DFT results

At the r²SCAN+rVV10 level, monoclinic UIBr₃ (space group C2/m) (remark: without LO-TO splitting) shows a highest optical phonon frequency at Γ of 218 1/cm.
According to r2SCAN, monoclinic Mg(IO₃)₂ (magnesium iodate) (space group P2₁) (remark: without LO-TO splitting) has a highest optical phonon frequency at Γ of 853 1/cm.
At the r²SCAN+rVV10 level, KPrGeSe4 (space group P21) (remark: without LO-TO splitting) shows a highest optical phonon frequency at Γ of 304 1/cm.
According to r²SCAN+rVV10, tetragonal AgInGeSe₄ (space group I4̄) (remark: without LO-TO splitting) has a highest optical phonon frequency at Γ of 279 1/cm.
According to r2SCAN, cubic ordered W₀.₈₇₅Mo₀.₁₂₅ (space group Im3̄m) (remark: without LO-TO splitting) has a highest optical phonon frequency at Γ of 249 1/cm.
According to r²SCAN+U, triclinic ZnCo₂SbO₆ (space group P1) (remark: without LO-TO splitting) has a highest optical phonon frequency at Γ of 677 1/cm.
According to r2SCAN, triclinic Sr₂MnN₃ (space group P1̄) (remark: without LO-TO splitting) has a highest optical phonon frequency at Γ of 838 1/cm.
At the r²SCAN+rVV10 level, monoclinic Rb₂YBiSe₄ (space group P2/m) (remark: without LO-TO splitting) shows a highest optical phonon frequency at Γ of 192 1/cm.
According to r2SCAN, cubic Bi₂Pd₂O₇ (space group Fd3̄m) (remark: has imaginary modes; without LO-TO splitting) has a highest optical phonon frequency at Γ of 613 1/cm.
According to r²SCAN+U, trigonal Sr₃CrSb₂O₉ (space group P3̄m1) (remark: has imaginary modes; without LO-TO splitting) has a highest optical phonon frequency at Γ of 689 1/cm.
According to r2SCAN, MgHfIrAl (space group F-43m) (remark: without LO-TO splitting) has a highest optical phonon frequency at Γ of 342 1/cm.
According to r²SCAN+rVV10, monoclinic AsPO₄ (space group P2₁/m) (remark: has imaginary modes; without LO-TO splitting) has a highest optical phonon frequency at Γ of 1134 1/cm.
At the r²SCAN+U level, rhombohedral MgNiGa₄O₈ (space group R3m) (remark: without LO-TO splitting) shows a highest optical phonon frequency at Γ of 717 1/cm.
According to r2SCAN, xenotime yttrium(III) phosphate (space group I4₁/amd) (remark: without LO-TO splitting) has a highest optical phonon frequency at Γ of 1057 1/cm. In the lab, YPO4 (I41/amd) shows a highest zone-centre phonon of 1058 cm⁻¹ (Raman).
At the r²SCAN+rVV10 level, triclinic BaAu₂GeSeS₃ (space group P1) (remark: without LO-TO splitting) shows a highest optical phonon frequency at Γ of 371 1/cm.
According to r2SCAN, NH4LiBeF4 (space group Pna21) (remark: without LO-TO splitting) has a highest optical phonon frequency at Γ of 3443 1/cm.